[r2SCAN meta-GGA] Hf3Rh2AuAl3 (P-62m, #189): atomic volume = 17.2 Å3/atom
[r2SCAN meta-GGA] MgZn6S6Se (R3m, #160): atomic volume = 20.4 Å3/atom
[HSE06 hybrid DFT] IrCo4Ni3 (P3m1): atomic volume = 12.2 Å3/atom
[SOGGA] TaNbVO6 (Cm, #8), spin-parallel state: atomic volume = 12.0 Å3/atom
[DFT (PBEsol)] ZrSnSe2S2 (P-4), at 4.5 GPa: atomic volume = 24.2 Å3/atom
[r2SCAN meta-GGA] ordered MgSe0.125Te0.875 (R3m, #160): atomic volume = 32.7 Å3/atom
[r²SCAN+D3(BJ)] beta-acetonitrile (C2H3N): atomic volume = 9.5 Å3/atom; vs experiment: volume = 10.74 Å³/atom (206 K, diffraction)
[MACE-MPA-0 (machine-learned potential)] Ni2Cu (Immm, #71): atomic volume = 11.2 Å3/atom
[MACE-MPA-0 (machine-learned potential)] Ba3TaO6 (C2/m): atomic volume = 18.1 Å3/atom
[PET-MAD-S 1.6 (machine-learned potential)] BaNbF6 (Fm-3m, #225): atomic volume = 24.3 Å3/atom
[DFT (PBEsol)] PdCoAuIn (Pmmm): atomic volume = 15.4 Å3/atom
[DFT (PBEsol)] D019 WIr3 (P63/mmc, #194), biaxially strained by +0.8% in the (11-20) plane: atomic volume = 14.5 Å3/atom; vs experiment: unstrained WIr3 (P63/mmc): volume = 14.35 Å³/atom (diffraction)
[rVV10] C4H10N2O4 (Pccn), -1% biaxial strain in the (010) plane: atomic volume = 8.4 Å3/atom; vs experiment: unstrained C4H10N2O4 (Pccn): volume = 8.60 Å³/atom (293 K, diffraction)
[r2SCAN meta-GGA] Ca2ZnSb2 (C2/m, #12), biaxially strained by -1% in the (010) plane: atomic volume = 27.0 Å3/atom
[DFT (PBEsol)] Ta8Ni3Pt (I4122, #98): atomic volume = 15.8 Å3/atom
[MS-B86bl] alpha-PbO2-type GeO2 (Pbcn), -3% biaxial strain in the (010) plane: atomic volume = 9.0 Å3/atom; vs experiment: unstrained GeO2 (P42/mnm): volume = 9.20 Å³/atom (diffraction)
[DFT (PBEsol)] SrGa2P2 (P63/mmc, #194): atomic volume = 21.9 Å3/atom
[EAM (force field)] Co5Pt4 (I4/mmm, #139): atomic volume = 12.7 Å3/atom
[r²SCAN+rVV10] Ta4VTi5 (P4/mmm): atomic volume = 16.8 Å3/atom
[PET-OMAD-S (machine-learned potential)] Si5Ge6C (P3m1, #156): atomic volume = 19.7 Å3/atom
[PET-MAD-S 1.6 (machine-learned potential)] Ta4Nb3W (P4/mmm, #123): atomic volume = 17.8 Å3/atom
[PET-OMat-S (machine-learned potential)] C40 TiSi2 (P6222), +1% uniaxial strain along [1-100]: atomic volume = 14.2 Å3/atom; vs experiment: unstrained TiSi2 (Fddd): volume = 14.14 Å³/atom (diffraction)
[PET-MAD-S 1.6 (machine-learned potential)] Li2CaAg2As2 (R-3m), +0.75% uniaxial strain along [0001]: atomic volume = 18.9 Å3/atom
[rev-vdW-DF2] 4Ha-TaSe2, biaxially strained by +3% in the (0001) plane: atomic volume = 22.8 Å3/atom; vs experiment: unstrained TaSe2 (P63/mmc): volume = 21.58 Å³/atom (diffraction)